Calculated properties

Within PET-OMat-S (machine-learned potential), orthorhombic MnCr6Al6 (space group Immm, orthorhombic) is found to have a volume of 14.1 Å³/atom. orthorhombic MgTi2O4 (space group Cmcm, orthorhombic) (+3% biaxial strain in the (001) plane) was studied in r²SCAN, where its volume equals 10.2 Å³/atom. Within r²SCAN, trigonal TiVCSi (space group P-3m1, trigonal) (-0.8% uniaxial strain along [0001]) is found to have a volume of 12.0 Å³/atom. monoclinic WSnTe4 (space group Cm, monoclinic) was studied in r2SCAN+rVV10, where its volume equals 27.4 Å³/atom. Within GGA-PBEsol, tetragonal MgCdBeSnS4 (space group I-4, tetragonal) is found to have a volume of 22.3 Å³/atom. rhombohedral NaYPo2 (space group R-3m, rhombohedral) was studied in TM, where its volume equals 32.9 Å³/atom. Ti3GeO (space group Pm-3m) was studied in AM05, where its volume equals 13.3 Å³/atom. triclinic C16H11IO (space group P1, triclinic) was studied in r2SCAN+D3(BJ), where its volume equals 10.9 Å³/atom. Within MACE-MPA-0+D3(BJ) (machine-learned potential), triclinic P8TeSe11 (space group P1, triclinic) is found to have a volume of 25.4 Å³/atom. orthorhombic Al7N3As3Sb (space group Imm2, orthorhombic) was studied in r²SCAN, where its volume equals 17.1 Å³/atom. Within GGA-PBEsol, trigonal Al3B3Sb4As2 (space group P3m1, trigonal) (-0.8% biaxial strain in the (0001) plane) is found to have a volume of 21.2 Å³/atom. Hg2Sn2P3Sb (space group C2) was studied in GGA-PBEsol, where its volume equals 27.1 Å³/atom. Within HSE, orthorhombic TiAl2 (space group Cmmm, orthorhombic) (at 4.5 GPa) is found to have a volume of 15.1 Å³/atom. As measured, TiAl2 (Cmmm) at ambient pressure has a volume of 16.09 Å³/atom (diffraction). CuAsSe (space group P21/m) was studied in GGA-PBEsol, where its volume equals 17.4 Å³/atom. As measured, CuAsSe (Pbcn) has a volume of 21.29 Å³/atom (diffraction). orthorhombic SrCaPb2S4 (space group Imma, orthorhombic) was studied in GGA-PBEsol, where its volume equals 25.3 Å³/atom. Within r²SCAN, tetragonal GdO2 (space group P42/mnm, tetragonal) is found to have a volume of 15.8 Å³/atom.